First-principles data

| formula | space group | measured | theory | volume [Å^3/atom] |
|---|---|---|---|---|
| ordered GaAs$_{0.8}$Sb$_{0.2}$ | Cm | - | PET-OMAD-S+D3(BJ) (machine-learned potential) | 23.0 |
| HfSc3N4 | Pm-3m | - | r²SCAN | 11.4 |
| ordered Mn$_{3}$Fe$_{3}$GaAs$_{0.5}$P$_{0.5}$ | I$\bar{4}$2m | - | SevenNet-l3i5 (machine-learned potential) | 12.0 |
| CoCu$_{2}$Ti | P4mm | - | PBEsol | 12.1 |
| ordered GaP$_{0.25}$As$_{0.5}$Sb$_{0.25}$ | Pmm2 | - | LDA | 22.9 |
| ordered Ge$_{0.5}$Si$_{0.5}$O$_{2}$ | Cmmm | - | r²SCAN | 8.5 |
| Sn4S6TeSe | Pm | - | PBEsol+D3(BJ) | 22.6 |
| beta-Ga$_{2}$Se$_{3}$ | - | volume = 24.56 Å³/atom (diffraction) | PBEsol | 24.5 |
| LuAl3O6 | Cm | - | MACE-MPA-0+D3(BJ) (machine-learned potential) | 10.8 |
| TaNbC2 | P-6m2 | - | PBE | 11.5 |
| 1T-SnSSe | - | - | rev-vdW-DF2 | 24.6 |
| WAu$_{3}$ | Fm$\bar{3}$m | - | EAM (force field) | 17.4 |
| ordered Sc$_{0.5}$Al$_{0.5}$N | P4/mmm | - | PET-MAD-S 1.6 (machine-learned potential) | 10.0 |
| MgZn2-type W$_{2}$Ni$_{3}$Si | - | - | PBE | 12.3 |
| ordered Sn$_{0.5}$Si$_{0.5}$O$_{2}$ | Pmn2$_{1}$ | - | MACE-MPA-0 (machine-learned potential) | 10.2 |
| SrPbS2O8 | Pmc21 | - | PBE | 13.7 |
| ordered W$_{0.5}$Mo$_{0.5}$Si$_{2}$ | Cmmm | - | PET-MAD-S 1.6 (machine-learned potential) | 13.3 |
| rutile GeO2 | P42/mnm | volume = 9.23 Å³/atom (diffraction) | PBEsol | 9.4 |
| Ga$_{2}$AlSb$_{3}$ | P3m1 | - | PET-MAD-S 1.6 (machine-learned potential) | 29.1 |
| BaPbZr$_{2}$O$_{6}$ | Pmm2 | - | PBEsol | 14.6 |
| BaCuInH$_{6}$ | F$\bar{4}$3m | - | PBEsol | 12.6 |
| RuNiSi$_{4}$ | P4/mmm | - | r²SCAN | 13.9 |
| R8 Si | R$\bar{3}$ | Si (Fd-3m): volume = 20.02 Å³/atom (diffraction) | PBE | 18.3 |
| In3Ga3As2Sb4 | Cm | - | MACE-MPA-0+D3(BJ) (machine-learned potential) | 29.5 |
| In4PSb3 | Cm | - | MACE-MPA-0 (machine-learned potential) | 33.5 |
| HP3-SiS$_{2}$ | - | volume = 21.34 Å³/atom (diffraction) | PET-OMat-S (machine-learned potential) | 23.3 |
| Mn3Ge | P63/mmc | - | PBE | 12.0 |
| BaSrH3NO6 | P-6 | - | MACE-MPA-0 (machine-learned potential) | 12.8 |
| Y$_{3}$LuAl$_{2}$O$_{9}$ | P31m | - | MACE-MPA-0 (machine-learned potential) | 12.9 |
| ScAlO3 | R3c | ScAlO3 (Pnma): volume = 9.30 Å³/atom (293 K, diffraction) | MACE-MPA-0+D3(BJ) (machine-learned potential) | 9.8 |
| InGa$_{5}$N$_{6}$ | P31m | - | PBEsol | 12.0 |
| Ca$_{2}$Pd$_{2}$In | C2/c | - | r²SCAN | 23.0 |